Simulation summary

YOBr [Pmmn, No. 59], (0 0 1) face
functional: r2SCAN+rVV10
ionization energy: 7.85 eV

InSe, doped with 10^18 cm⁻³ Cd, grown at 650 °C with anion share 1
functional: HSE06 defect energies in mass action
log₁₀ of the free-hole density n_h in cm⁻³: 17.15
log₁₀ of the charge carried by compensating defects in e per cm³: 16.92
chemical potential excess over saturation: 0.311 eV

La2TeI2 [R-3m, No. 166]
functional: vdW-DF3-opt2
ΔE_f: -1.52 eV atom⁻¹

TiV2Fe5Ge2 [R-3m, No. 166]
functional: r2SCAN meta-GGA
crystal density: 7.88 g cm⁻³
decomposition energy (negative if stable): 100 meV per atom
cohesive energy of the solid: 4.69 eV atom⁻¹
electronic density of states at the Fermi level N(E_F): 0.49 per eV per atom

Pt3Sn overlayer on Ag(111) (+1.5% strain, 110 °C)
functional: RPBE
lowest exchange energy E_ex with the second layer: 0.03 eV

NaNiP [P4/nmm], (001) surface, no spin
functional: r2SCAN+rVV10
WF: 2.00 eV

LuPtTe [P4/nmm]
functional: r2SCAN meta-GGA
crystal density: 11.67 g cm⁻³
decomposition energy (negative if stable): 202 meV per atom
cohesive energy of the solid: 5.25 eV atom⁻¹
electronic density of states at the Fermi level N(E_F): 0.30 per eV per atom

LiUN2 [I4_1/amd, No. 141]
functional: r2SCAN meta-GGA
elongation of the crystal's equilibrium form: 1
flatness of the Wulff polyhedron: 1.13
dominant facet family's share of the equilibrium crystal shape (ECS) area: 56 %
⟨γ⟩_Wulff: 1.00 J/m²
E_f of a 5 nm nanoparticle: -1.312 eV atom⁻¹
sphericity of the Wulff shape: 0.88

Cs2LiScBr6 [R-3m, No. 166]
functional: HSE06 hybrid DFT
calculated bandgap: 4.43 eV

CsRbZnO2 [Ima2, No. 46]
functional: r2SCAN meta-GGA
volume: 20.7 Å^3/atom

IrTaO4 [I4_1md, No. 109], Ti_Ta center
functional: the study of a defect (r2SCAN, against HSE06's band edges)
defect formation energy (DFE) with E_F at the center of the band gap, under defect-favoring growth conditions: -0.93 eV

(110) GaAs substrate covered with 2 atomic planes of ZnSe followed by Ag
functional: our DFT code (PBE)
n-type SBH: 1.22 eV
midgap state density (log10): 13.75 per eV and cm²
interfacial separation energy: 0.724 J/m²

TlGaF6 [R-3, No. 148], (01-12) face, atoms: as cut
functional: r2SCAN+rVV10
semilocal ionization energy: 11.18 eV
depth of the conduction band minimum below the vacuum level in semilocal DFT: 7.82 eV

BiI3 [P-31m]
functional: HSE06+D3
ΔE_f: -0.47 eV atom⁻¹
measured: BiI3 (R-3): formation enthalpy -150.7 kJ/mol (298 K)

As in Si(001) exposed to Sb at Δμ_Sb = −0.1 eV
functional: VASP (PBE)
excess surface free energy per unit area: 0.394 J/m²
clearing chemical potential: -0.906 eV
mean surface stress: -0.141 N/m
separation from the nearest phase boundary: 0.80 eV
E_segr: -0.804 eV

ThIr3B2 [P6/mmm, No. 191]
functional: r2SCAN meta-GGA
crystal density: 16.48 g cm⁻³
decomposition energy (negative if stable): 18 meV per atom
cohesive energy of the solid: 7.33 eV atom⁻¹
electronic density of states at the Fermi level N(E_F): 0.36 per eV per atom

GaAs, doped with 10^18.3 cm⁻³ Mg, grown at 720 °C with anion share 0.9 and 10^−1 bar of hydrogen, annealed at 550 °C
functional: VASP (PBEsol with hybrid band edges)
log₁₀ of the free-hole density n_h in cm⁻³: 18.29
log₁₀ of the charge carried by compensating defects in e per cm³: 16.59
chemical potential excess over saturation: -0.117 eV

HfO2: monoclinic HfO2 with 2 C and 2 F added, and 2 O removed, structure b25f2f
functional: our DFT code (PBEsol)
ΔE vs. initial structure: -1.03 eV

Pd3AuGa4 [R3, No. 146]
functional: DFT (PBE)
volume: 15.8 Å^3/atom

BaAgScTe3 [Pnma, No. 62]
functional: r2SCAN+rVV10
ΔE_f: -1.37 eV atom⁻¹

Mn2SbO6 [Cm, No. 8]
functional: r2SCAN+U
crystal density: 5.37 g cm⁻³

hexagonal Fe3Sn
functional: r2SCAN meta-GGA
ΔE_f: 0.06 eV atom⁻¹

HgCd2F6 [Immm], (101) surface
functional: band alignment in G0W0 (on r2SCAN's bands)
G0W0 ionization potential: 10.07 eV
electron affinity χ at the G_0W_0 level: 4.89 eV

−1.35% strained surface of NC–Si–CH2–Si–NH2 dimers
functional: VASP (PBE, half hole)
right-atom Si 2p core level shift: 0.64 eV

Os(0001) surface under +1.5% strain at 75 °C and 100 Pa
functional: VASP (RPBE)
remark: counted from water less hydrogen
O adsorbate energy: -0.03 eV

W2C [P-31m], (10-10) surface
functional: r2SCAN meta-GGA
surface energy γ: 3.16 J/m²

CsSrCu4Si2 [P6_3/mmc, No. 194]
functional: r2SCAN+rVV10
ΔE_f: -0.20 eV atom⁻¹

tetragonal TlInSe2 [I4/mcm, No. 140], start: r²SCAN
functional: G0W0 from r2SCAN
smallest direct quasiparticle gap from G0W0 on top of r2SCAN: 1.55 eV
smallest vertical gap minus band gap by single-shot GW on r2SCAN orbitals: 0.00 eV
measured: smallest direct gap 1.36 eV (TlSe type, single crystal, forbidden direct transition fit, optical absorption)

Li3AgO2 [Ibam], neutral Ag vacancy, Ag-rich
functional: r2SCAN meta-GGA
formation enthalpy: -0.02 eV

GaAl3(AsO4)4 [I-4, No. 82]
functional: r2SCAN meta-GGA
calculated bandgap: 5.07 eV

rocksalt HfN [Fm-3m, No. 225], compare: structure
functional: DFT (PBEsol)
PBEsol equilibrium volume: 11.40 Å^3/atom
formation energy calculated with the PBEsol functional: -1.875 eV atom⁻¹
measured: volume 11.53 Å³/atom (diffraction), formation enthalpy -369.3 kJ/mol (298 K)

La4Th2C3 [P-3m1, No. 164], (0001) face
functional: r2SCAN+rVV10
surface energy γ: 0.64 J/m²